Simulation summary

LiPbP3O9 (P-1)
functional: r2SCANh
calculated smallest direct gap: 6.26 eV
calculated fundamental gap including spin–orbit effects: 5.53 eV
mass density: 4.23 g/cm³
signed distance to the hull of all other phases (positive above): 2 meV atom⁻¹

CuGeAsS (Pmn21)
functional: hybrid DFT (HSE06)
calculated smallest direct gap: 1.00 eV
mass density: 4.95 g/cm³
signed distance to the hull of all other phases (positive above): -28 meV atom⁻¹

Ga4GeSb2Te (I-42m)
functional: hybrid DFT (HSE06)
calculated smallest direct gap: 0.79 eV
mass density: 5.39 g/cm³
signed distance to the hull of all other phases (positive above): 6 meV atom⁻¹

monoclinic K$_{2}$Er$_{2}$B$_{2}$SeO$_{10}$ (P2$_{1}$/c, No. 14)
functional: hybrid DFT (HSE06)
remark: 4f levels left out
calculated smallest direct gap: 4.33 eV

rhombohedral Mn$_{3}$TeO$_{6}$ (manganese orthotellurate) (R$\bar{3}$, No. 148)
functional: hybrid DFT (HSE06)
calculated smallest direct gap: 2.69 eV
mass density: 5.33 g/cm³
signed distance to the hull of all other phases (positive above): 17 meV atom⁻¹
expt.: density = 5.19 g/cm³ (Mg3TeO6 type, pycnometry)

tetragonal ordered Hg$_{0.25}$Cd$_{0.75}$Te (I$\bar{4}$2m, No. 121)
functional: hybrid DFT (HSE06)
calculated smallest direct gap: 1.08 eV
calculated fundamental gap including spin–orbit effects: 0.78 eV
mass density: 6.16 g/cm³
signed distance to the hull of all other phases (positive above): 4 meV atom⁻¹
expt.: Hg0.25Cd0.75Te (alloy, F-43m): optical gap = 1.03 eV (film, electrodeposited, annealed at 300 C, optical absorption), optical gap = 1.15 eV (film, electrodeposited as x = 0.72, annealed at 300 C with Hg loss, optical absorption)

triclinic ordered Na$_{0.5}$Li$_{0.5}$AsS$_{2}$ (P1, No. 1)
functional: r2SCAN+rVV10
calculated smallest direct gap: 1.51 eV

monoclinic Ba$_{2}$(O$_{2}$)F$_{2}$ (C2/m, No. 12)
functional: hybrid DFT (HSE06)
calculated smallest direct gap: 5.03 eV

rhombohedral HgZrS$_{2}$ (R$\bar{3}$m, No. 166)
functional: hybrid DFT (HSE06)
calculated smallest direct gap: 0.46 eV

tetragonal ordered Mg$_{0.25}$Zn$_{0.75}$Te (I$\bar{4}$2m, No. 121)
functional: hybrid DFT (HSE06)
calculated smallest direct gap: 2.35 eV
calculated fundamental gap including spin–orbit effects: 2.05 eV
mass density: 5.03 g/cm³
signed distance to the hull of all other phases (positive above): 11 meV atom⁻¹
expt.: Mg0.25Zn0.75Te (alloy, F-43m): band gap = 2.4 eV (UV-vis-NIR transmittance)

rhombohedral aluminium fluoride
functional: hybrid DFT (HSE06)
calculated smallest direct gap: 10.52 eV
expt.: band gap = 11.0 eV (approximate value)

monoclinic TiO$_{2}$ (titanium dioxide) (P2$_{1}$/m, No. 11)
functional: hybrid DFT (HSE06)
calculated smallest direct gap: 4.04 eV
expt.: TiO2 (anatase, I41/amd): smallest direct gap = 3.5 eV